DFT results

crystal & symmetry & system & theory & remark & computed E$_{g}$ (direct) [eV] & experimental value \\
\hline
BeAl$_{2}$Te$_{3}$Se & P1, no. 1 & - & HISS & - & 2.710 & - \\
In2Ga2AlN5 & R3m & - & HSE06 & - & 1.598 & - \\
tin silicide SnSi$_{5}$ & I-4m2, no. 119 & +3% uniaxial strain along [001] & GW (G0W0@HSE06) & - & 1.130 & - \\
cesium rubidium cadmium phosphide Cs$_{2}$Rb$_{2}$CdP$_{2}$ & R-3m, no. 166 & - & DD-r2SCANH & - & 2.032 & - \\
luzonite Cu$_{3}$AsS$_{4}$ & - & +3% uniaxial strain along [100] & HSE06 & doubtful & 1.197 & unstrained Cu3AsS4 (I-42m): band gap 1.2 eV \\
bct Si & I4/mmm, no. 139 & at 4 GPa & GW (G0W0@r2SCAN) & - & 0.917 & Si (diamond, Fd-3m) at ambient pressure: smallest direct gap 3.4 eV (approximate) \\
Rb$_{2}$HgGeSe$_{4}$ & I-42m, no. 121 & -0.5% biaxial strain in the (100) plane & HSE06 & - & 2.699 & - \\
CdZn4Se3Te2 & Imm2 & - & DD-r2SCANH & - & 2.059 & - \\
cesium beryllium arsenide CsBeAs & P4/nmm, no. 129 & - & evGW0@r2SCAN & - & 1.389 & - \\
Ba2Bi2O2S3 & C2/m & - & HSE06 & - & 2.332 & - \\
Ag$_{2}$GeTe$_{2}$S & Cmc2$_{1}$, no. 36 & at 3 GPa & B1WC & - & 1.111 & - \\
Na$_{2}$YLiI$_{5}$Br & P1, no. 1 & - & r2SCAN+D3(BJ)-ATM & - & 3.885 & - \\